Computed values

At the PBE level, the scandium indium aluminum nitride Sc₂InAl₃N₆ (space group Amm2, #38) shows a volume per atom of 10.4 Å^3/atom.

At the LDA level, ordered CdS₀.₇₅Se₀.₂₅ (space group P3m1, #156) (at p = 8 GPa) shows a volume per atom of 22.7 Å^3/atom.

According to PET-OMat-S (machine-learned potential), Fe2CoMn (space group P4/mmm) has a volume per atom of 11.1 Å^3/atom.

At the Tersoff (force field) level, SiO₂ (space group Ima2, #46) (+1.5% (001) biaxial strain) shows a volume per atom of 19.1 Å^3/atom. In experiments on unstrained SiO2 (P3221), the volume is 12.58 Å³/atom (298 K, diffraction).

According to PET-MAD-S 1.6+D3(BJ) (machine-learned potential), double perovskite Cs₂AgInBr₆ has a volume per atom of 33.0 Å^3/atom.

At the PBE level, the yttrium gallium oxide YGa₃O₆ (space group R3, #146) (-3% (0001) biaxial strain) shows a volume per atom of 10.7 Å^3/atom.

At the Tersoff (force field) level, 2H-Si₀.₅Ge₀.₅ (+0.8% (101̄0) biaxial strain) shows a volume per atom of 21.5 Å^3/atom.

At the vdW-DF-cx level, rock-salt YSe (at p = 4 GPa) shows a volume per atom of 22.5 Å^3/atom. In experiments on YSe (Fm-3m) at ambient pressure, the volume is 23.19 Å³/atom (diffraction).

At the PET-OMat-S (machine-learned potential) level, intermetallic PtCu (space group P4/mmm, #123) (at p = 6 GPa) shows a volume per atom of 13.4 Å^3/atom.

At the PBE level, BaTiO3 (space group R-3) shows a volume per atom of 14.9 Å^3/atom. Measurements on BaTiO3 (R3m) find a volume of 12.84 Å³/atom (diffraction).

At the PET-OMAD-S (machine-learned potential) level, NiAs-type IrSn (space group P63/mmc) shows a volume per atom of 19.2 Å^3/atom. Experimentally, IrSn (P63/mmc) has a volume of 19.05 Å³/atom (diffraction).

At the PBEsol level, the indium scandium aluminum nitride In₄ScAlN₆ (space group P3m1, #156) shows a volume per atom of 14.4 Å^3/atom.